Simulation summary

crystal & symmetry & system & functional & remark & result & experimental value \\
\hline
Cs2RbRhF6 & R-3, rhombohedral & [11-20], [0001] shear strain component = +2.25% & PET-MAD-S 1.6 (machine-learned potential) & doubtful & strain energy per atom 0.774 meV atom⁻¹; tangential stress 0.552 GPa & - \\
TiTa2W3 & Cmm2, orthorhombic & - & EAM (force field) & without LO-TO splitting & highest Γ-point phonon frequency 253 cm⁻¹ & - \\
BaSr2Pb3S6 & C2/m, monoclinic & - & DFT (LDA) & doubtful: it includes the strain energy of another functional's geometry & formation energy -1.4 eV per atom & - \\
Ag2InGaTe4 & I-4 & at 4 GPa & DFT-PBEsol & without LO-TO splitting & highest Γ-point phonon frequency 218 cm⁻¹ & - \\
dimagnesium tricarbide & Pnnm, orthorhombic & (001) in-plane biaxial strain of -3.6% & DFT (r2SCAN) & - & longest center-to-vertex distance in the C coordination polyhedron 1.317 Å; strain along the (001) plane normal 3.544 % & - \\
CaIrRuGe2 & I-4m2, tetragonal & - & DFT (r2SCAN) & - & unit cell dimension a 4.216 Å; unit-cell parameter c 10.12 Å; density 8.837 g/cc; average distance from each atom to its closest neighbor 2.598 Å & - \\
MoNi & Pmma & - & r²SCAN+rVV10 & doubtful: it includes the strain energy of another functional's geometry & formation energy 0.0 eV per atom & - \\
K2YBiS4 & P2/m & - & PET-OMAD-S (machine-learned potential) & without LO-TO splitting & highest Γ-point phonon frequency 258 cm⁻¹ & - \\
In4SeS3 & Cm & -1% biaxial strain in the (100) plane & HSE06+D3(BJ) & - & computed smallest direct gap 1.684 eV; strain energy per atom 1.616 meV atom⁻¹; average in-plane stress (tensile positive) -1.008 GPa & - \\
PdCu2 & I4/mmm, tetragonal & - & optPBE-vdW & - & computed bandgap energy 0.0 eV & - \\
gallium orthoniobate & I-4m2, tetragonal & - & DFT-PBEsol & - & cell volume per atom 12 Å³ per atom & GaNbO4 (C2): volume = 12.59 Å³/atom (diffraction) \\
BeCdZn2S4 & R3m, rhombohedral & - & DFT (r2SCAN) & without LO-TO splitting & highest Γ-point phonon frequency 602 cm⁻¹ & - \\